MoTe₂, two-dimensional structure; r²SCAN; calculated Eg 1.12 eV
Cs₂SnF₆ (space group P3̄m1); GGA-PBE; calculated Eg 5.32 eV
ordered GaP₀.₅As₀.₅ (space group Cm), (001)-plane biaxial strain: +3%; HSE06@PBE; calculated Eg 1.06 eV; vs experimental value: unstrained GaP0.5As0.5 (alloy, F-43m): band gap = 2.0 eV (300 K)
CuTlO₂ (space group P4/mmm), optimized at 12 GPa from an initial P4mm cell; GGA-PBE; calculated Eg 0.00 eV